Calculated properties

compound, space group, case, theory, remark, result, lab value
orthorhombic Ni6PdCo5, No. 65, "(010) surface, 15.7 Å film", HSE06, doubtful, spin polarization ratio near the Fermi energy 7.13 %, -
Ruddlesden–Popper V2Sr3O7, No. 139, "point defect Br_{O} (site 2 of 3), 1 in 28", r²SCAN, -, spin polarization ratio near the Fermi energy 95.22 %; net spin magnetic moment per cell 9 Bohr magnetons, -
tetragonal IrCeGe3, No. 107, -, PBEsol, -, spin polarization ratio near the Fermi energy 69.56 %; largest single-site spin moment (m_max) 0.543 Bohr magnetons, "ordered moment 0.62 μB (for Ce, 1.5 K, powder neutron diffraction)"
MgVF6, R-3, "S substituting for F, 1 in 24", SOGGA, -, spin polarization ratio near the Fermi energy 91.98 %; net spin magnetic moment per cell 3 Bohr magnetons; largest single-site spin moment (m_max) 0.968 Bohr magnetons, -
cubic ZnNi2Mn, No. 225, "(110) surface, 4.0 Å film", r²SCAN, doubtful, spin polarization ratio near the Fermi energy -15.52 %, -
tetragonal AuCoSr2N, No. 123, "point defect Fe_{Au}, 1 in 6", r²SCAN, doubtful, spin polarization ratio near the Fermi energy 23.57 %; net spin magnetic moment per cell 1.339 Bohr magnetons; largest single-site spin moment (m_max) 3.174 Bohr magnetons, -
tetragonal CrPbCs2Cl6, No. 87, "point defect Sb_{Pb}, 1 in 4", HSE06, -, spin polarization ratio near the Fermi energy 89.46 %; net spin magnetic moment per cell 17 Bohr magnetons; largest single-site spin moment (m_max) 3.736 Bohr magnetons, -
tetragonal Co2TmGe2, No. 139, "(100) surface, 3.9 Å film", PBEsol, -, spin polarization ratio near the Fermi energy -77.58 %; largest single-site spin moment (m_max) 1.318 Bohr magnetons, -
Pt3Ni, R-3m, "(11-20) surface, 6.8 Å film", PBEsol, -, spin polarization ratio near the Fermi energy -20.13 %; largest single-site spin moment (m_max) 0.839 Bohr magnetons, -
Co3Fe4, -, "thin film exposing the (001) face, about 10 Å thick ({100} on the underlying cubic axes), with Ru for the outermost Fe", PBEsol, -, spin polarization ratio near the Fermi energy -18.76 %; largest single-site spin moment (m_max) 2.775 Bohr magnetons, -
tetragonal In5Cu, No. 140, "point defect Fe_{Cu}, 1 in 4", r²SCAN, -, spin polarization ratio near the Fermi energy -10.74 %; net spin magnetic moment per cell 1.813 Bohr magnetons; largest single-site spin moment (m_max) 2.645 Bohr magnetons, -
monoclinic In4Eu, No. 12, "(100) surface, 11.1 Å film", PBEsol, -, spin polarization ratio near the Fermi energy 30.18 %; largest single-site spin moment (m_max) 6.864 Bohr magnetons, -
VCo9Al2, P4/mmm, -, PBEsol, "doubtful: the cells may be in different spin or electronic states, so their differences needn't come from the stated change", spin polarization ratio near the Fermi energy -38.57 %, -
tetragonal CuPd2Fe, No. 123, "(110) surface, 5.8 Å film", PBEsol, doubtful, spin polarization ratio near the Fermi energy -68.77 %, -
hexagonal AlAgCo2, No. 187, "point defect Zn_{Ag}, 1 in 9", PBEsol, doubtful, spin polarization ratio near the Fermi energy -37.26 %; net spin magnetic moment per cell 12.31 Bohr magnetons; largest single-site spin moment (m_max) 0.776 Bohr magnetons, -
Fe4Pd3Ni, C2/m, "(010) surface, 6.8 Å film", r2SCAN+rVV10, doubtful, spin polarization ratio near the Fermi energy -60.28 %, -